DFT results

[PBE+D3(BJ)] tin magnesium oxide Sn3MgO4 in Amm2: lattice parameter along the a axis = 3.906 angstrom, unit cell dimension b = 7.547 angstrom, cell length c = 9.402 angstrom, density ρ = 5.325 g/cm^3, mean NN distance = 2.111 angstrom, shortest O–neighbor distance in the first coordination shell = 1.998 angstrom
[rev-vdW-DF2] Ge2BiGaS5 in P3m1: lattice parameter along the a axis = 3.800 angstrom, cell length c = 15.27 angstrom, density ρ = 5.080 g/cm^3, mean NN distance = 2.626 angstrom
[r²SCAN] ordered Sn0.75Si0.25O2 in P2/m, at p = 5 GPa: lattice parameter along the a axis = 4.559 angstrom, unit cell dimension b = 3.078 angstrom, cell length c = 9.223 angstrom, density ρ = 6.574 g/cm^3, mean NN distance = 1.928 angstrom, shortest Si–neighbor distance in the first coordination shell = 1.721 angstrom
[PBEsol] ordered Ge0.25Si0.75 in P3m1, at p = 4 GPa: lattice parameter along the a axis = 3.817 angstrom, cell length c = 18.93 angstrom, density ρ = 3.272 g/cm^3, mean NN distance = 2.337 angstrom, shortest Si–neighbor distance in the first coordination shell = 2.328 angstrom, maximum first-shell bond length around silicon = 2.385 angstrom
[PBE] indium silver oxide InAg7O4 in C2/m: lattice parameter along the a axis = 7.185 angstrom, unit cell dimension b = 6.705 angstrom, cell length c = 9.714 angstrom, density ρ = 6.705 g/cm^3, mean NN distance = 2.110 angstrom, angle between the a and c axes of the conventional cell = 98.71 deg
[PBE+U] gadolinium platinum carbide GdPt2C in P6_222: lattice parameter along the a axis = 5.322 angstrom, cell length c = 8.169 angstrom
[PBE] wurtzite InSb in P6_3mc, at p = 3 GPa: lattice parameter along the a axis = 4.560 angstrom, cell length c = 7.515 angstrom, density ρ = 5.806 g/cm^3, mean NN distance = 2.799 angstrom, average nearest-neighbor distance at the 4-coordinate Sb site = 2.801 angstrom; vs measured: InSb (P63mc): a = 4.571, c = 7.522 Å (nanostructure, X-ray diffraction); InSb (zincblende, F-43m) at ambient pressure: density 5.7751 g/cm³ (300 K)
[PBE] ordered Na0.5Li0.5NbO3 in R3: lattice parameter along the a axis = 5.323 angstrom, cell length c = 15.10 angstrom, density ρ = 4.190 g/cm^3, mean NN distance = 1.972 angstrom, shortest Li–neighbor distance in the first coordination shell = 2.218 angstrom, maximum first-shell bond length around lithium = 2.351 angstrom
[r²SCAN] TiRh in P4/mmm, +1.2% biaxial strain in the (001) plane: lattice parameter along the a axis = 2.976 angstrom, cell length c = 3.357 angstrom, density ρ = 8.419 g/cm^3, mean NN distance = 2.692 angstrom, shortest Rh–neighbor distance in the first coordination shell = 2.692 angstrom, maximum first-shell bond length around rhodium = 2.976 angstrom; vs measured: unstrained TiRh (P4/mmm): a = 2.988, c = 3.35 Å (diffraction); unstrained TiRh (phase not stated): density 8.31 g/cm³
[r²SCAN] BeCd4Se2Te3 in Cm: lattice parameter along the a axis = 22.74 angstrom, unit cell dimension b = 4.370 angstrom, cell length c = 6.232 angstrom, density ρ = 5.568 g/cm^3, mean NN distance = 2.574 angstrom, angle between the a and c axes of the conventional cell = 105.7 deg
[PBE+U] intermetallic Eu3ScBi5 in Cmcm: lattice parameter along the a axis = 17.14 angstrom, unit cell dimension b = 9.915 angstrom, cell length c = 6.718 angstrom
[PBE] B4AlSbAs4 in Cm: lattice parameter along the a axis = 18.73 angstrom, unit cell dimension b = 3.577 angstrom, cell length c = 5.135 angstrom, density ρ = 4.928 g/cm^3, mean NN distance = 2.143 angstrom, angle between the a and c axes of the conventional cell = 105.7 deg